Simulation summary

Within PBEsol+D3(BJ), CaSnO3 (Pnma) is found to have a calculated maximum gap around the Fermi energy of 2.642 eV and a calculated occupied-unoccupied gap of 2.642 eV. Experimentally, CaSnO3 (Pnma) has an optical gap of 4.44 eV (at an unstated temperature). A nitrogen atom occupying an oxygen lattice site in SOD-zinc(II) oxide (1 in 12) was studied in r²SCAN, where its total spin moment per cell equals 1 μB and its largest single-site spin moment (m_max) equals 0.360 μB. RbNiBr3 (P63/mmc) was studied in r²SCAN+rVV10 (remark: not the ground state), where its largest single-site spin moment (m_max) equals 1.550 μB. alpha-lithia was studied in vdW-DF3-opt2, where its calculated maximum gap around the Fermi energy equals 5.038 eV and its calculated occupied-unoccupied gap equals 5.038 eV. Measurements on it find a band gap of 8.0 eV (single crystal). Within LDA, ZrPtSe4 (C2/m, monoclinic) is found to have a calculated maximum gap around the Fermi energy of 0.316 eV and a calculated occupied-unoccupied gap of 0.316 eV. Mg6ZnHgSe6Te2 (Cm, monoclinic) was studied in r²SCAN, where its atomic volume equals 27.8 A^3/atom. The (101) surface plane of Ti2VGe2 (P4/mbm, tetragonal) (6.2 Å film) was studied in HSE06, where its calculated band gap E_g equals 0.00 eV. A lead atom occupying an indium lattice site in La4InTe3 (I4/mmm, tetragonal) (1 in 4) was studied in HSE06, where its substitutional energy equals -0.65 eV. Within HSE03, the (110) surface plane of Co3Ga2 (P4/mmm, tetragonal) (7.9 Å film) (remark: doubtful: it includes the strain energy of another functional's geometry) is found to have a surface energy σ of 1.11 J/m2. The (100) surface of AgCuIn2S4 (I-42m) (11.3 Å film) was studied in r²SCAN, where its E_vac − E_VBM equals 6.05 eV. Cd3S2Se (Immm, orthorhombic) was studied in HSE06, where its calculated maximum gap around the Fermi energy equals 0.705 eV and its calculated occupied-unoccupied gap equals 0.705 eV. Neutral lithium on the antimony site in NaLi2Sb (Fm-3m, cubic) (32-atom cell) was studied in r²SCAN+SOC, where its largest single-site spin moment (m_max) equals 0.017 μB. Eu substituting for Sr in SrBiAs (C2/c) (1 in 10) was studied in PET-OMat-S (machine-learned potential), where its substitutional energy equals -0.15 eV. Within r²SCAN, a neutral Cu-on-Ag antisite (site 2 of 2) in Au12Ag3Cu (P4/mmm) (32-atom cell, from the pure elements) is found to have a formation energy E_f of 0.22 eV. Within HISS, a neutral Te-on-Se antisite (site 1 of 2) in Cd4SSe2Te (Pma2) (32-atom cell) is found to have a calculated maximum gap around the Fermi energy of 1.692 eV and a calculated occupied-unoccupied gap of 1.692 eV. HgPbTe2 (P4/mmm, tetragonal) was studied in PBEsol, where its Debye temperature Θ_D from the average sound velocity equals 143.5 K.